1. BaCr2As2(101) slab (space group I4/mmm), 11.5 Å thick film: PBEsol (remark: not the ground state; doubtful) distance between the film's outermost nuclei 10.26 Å
2. Cd3Br4Cl2 (space group P-1), free-standing 2D crystal, 1-layer: r²SCAN+D4 ionization energy 7.7 eV
3. Ni (space group Fm-3m), (110) surface, 14.7 Å film: revPBE work function 3.9 eV; vs observed: work function = 5.04 eV (fcc, single crystal, (110) face, photoemission)
4. alpha-NaFeO2-type KBiS2: r2SCAN volume 27 Å³ per atom; vs observed: volume = 27.18 Å³/atom (293 K, diffraction)
5. WN(10-10) slab (space group P6_3/mmc), 7.3 Å thick film: MACE-MPA-0 (machine-learned potential) surface energy 1.6 J/m²
6. BiSb3Se3Te3 (space group Cm), free-standing 2D crystal, 1-layer: SevenNet-l3i5+D3(BJ) (machine-learned potential) cleavage energy 0.4 J/m²
7. VSSe, free-standing 2D crystal: rSCAN (remark: doubtful) work function 5.5 eV
8. alpha-quartz GeO2: PBE volume 14 Å³ per atom; vs observed: volume = 13.53 Å³/atom (diffraction)